First-principles data

NaSrAs (sodium strontium arsenide) [P-62m], neutral strontium vacancy (VSr), 27 atoms/cell
functional: HSE06+D3(BJ)
computed largest energy gap near the Fermi level: 1.369 eV
computed HOMO-LUMO energy gap ΔEHL: 0.233 eV
maximum site-projected spin moment: 0.144 μ_B

WMoN2 (tungsten molybdenum nitride) [P6_3/mmc], titanium on the tungsten site (TiW), 1 of 8 replaced
functional: GGA-PBEsol
near-Fermi-level density of states (DOS, window half-width ≈ 0.4 eV): 0.328 states/eV per atom

Ge2Sc2Te5 [P-3m1], neutral copper in an interstitial position (Cu_i), 36-atom simulation cell, with respect to the elemental phases
functional: rev-vdW-DF2
formation energy E_f: 0.66 eV

MnP-type platinum monogermanide
functional: GGA-PBE
remark: doubtful: it includes the strain energy of another functional's geometry
E_f: -0.42 eV atom⁻¹
measured: formation enthalpy = -91 kJ/mol (by direct synthesis calorimetry)

Al8As4In2P5Sb [Cm]
functional: GGA-PBE
harmonic mean of the directional hole effective masses: 0.361 m_0
alloy formation enthalpy from the Cm parent compounds In2Al8P5Sb5 and In2Al8P5As5: 5.593 meV/atom

In2NP [Pmc2_1], (110) facet, 16.6 Å thick film
functional: GGA-PBEsol
conduction band minimum below the vacuum level: 4.83 eV

GeMoSi3W [Amm2], (010) facet, 4.6 Å thick film
functional: vdW-DF-cx
work function φ: 4.53 eV

LiNbS3 (lithium niobium sulfide) [R-3]
functional: DFT-LDA
me*: 0.81 m_0

In3GaP4 [Cm], (010) surface, 8.1 Å film
functional: GGA-PBEsol
surface energy σ: 0.60 J/m2

wurtzite BAs [P63mc], neutral B-on-As antisite, 36-atom cell
functional: GGA-PBE
average outward displacement of the defect's nearest neighbors: -0.248 Å
greatest distance moved by any host atom: 0.256 Å

Sn4SSe7 [P3m1], I substituting for Se (site 5 of 7), 1 in 21
functional: PBE+D3(BJ)
remark: doubtful
net spin magnetization integrated over the cell: 0.258 μ_B
maximum site-projected spin moment: 0.018 μ_B

Nb-W compound NbW4 [Fmmm]
functional: MACE-MPA-0 (machine-learned potential)
E_f: -0.04 eV atom⁻¹

λ-lanthanum borate, (010) facet, 10.2 Å thick film
functional: PBE+D3
remark: doubtful: it includes the strain energy of another functional's geometry
surface energy σ: 1.62 J/m2

GeSi3 [P-4m2], cobalt on the silicon site (CoSi) (next to 4 Si), 1 of 24 replaced
functional: GGA-PBEsol
remark: doubtful: the moment doesn't fit the electron count, so bands are partly filled on this k-mesh
net spin magnetization integrated over the cell: 0.704 μ_B
maximum site-projected spin moment: 0.293 μ_B

Nb4TiN5 [I4/mmm], (110) surface, 6.6 Å film
functional: GGA-PBE
⟨dNN⟩: 2.109 Å
height difference between the highest and lowest nuclei in the film: 4.613 Å
separation of the closest pair of atoms: 2.016 Å

VSnS3Se [P21/m]
functional: PBE+D3(BJ)
mean atomic volume: 20.4 Å^3/atom

ilmenite-type lithium tantalate
functional: HSE06@PBE
computed smallest direct gap: 6.338 eV
measured: LiTaO3 (R3c): smallest direct gap = 4.9 eV (298 K)

cubic indium nitride
functional: GGA-PBEsol
a-axis length: 4.989 Å
density ρ: 6.892 g cm⁻³
⟨dNN⟩: 2.160 Å
average distance from In to its 4 nearest neighbors: 2.160 Å
measured: a = 4.98 Å (cubic, 300 K), density = 6.97 g/cm³ (cubic, X-ray)

TaNbO5 (tantalum niobium oxide) [P2_1/m], (010) facet, 3.8 Å thick film
functional: HSE06@PBE
computed smallest direct gap: 4.811 eV

In2GaAlS6 (indium gallium aluminum sulfide) [R3], molybdenum on the indium site (MoIn) (site 1 of 2), 1 of 6 replaced
functional: GGA-PBEsol
remark: doubtful
net spin magnetization integrated over the cell: 2.998 μ_B
maximum site-projected spin moment: 1.967 μ_B

PtNiSi2 [P4mm], (110) surface, 6.9 Å film
functional: SevenNet-l3i5 (machine-learned potential)
surface energy σ: 0.83 J/m2

Ni-Cu-In compound Ni6CuIn5 [Pmm2]
functional: PET-OMat-S (machine-learned potential)
E_f: -0.13 eV atom⁻¹

Sr-Rh compound SrRh2 [Fd-3m], neutral carbon in an interstitial position (C_i), supercell size: 24 atoms, chemical potential limit: Sr-rich
functional: SevenNet-0 (machine-learned potential)
formation energy E_f: -0.57 eV

Mg3Zn5O8 (magnesium zinc oxide) [P3m1]
functional: GGA-PBEsol
a-axis length: 3.257 Å
length of lattice vector c: 20.66 Å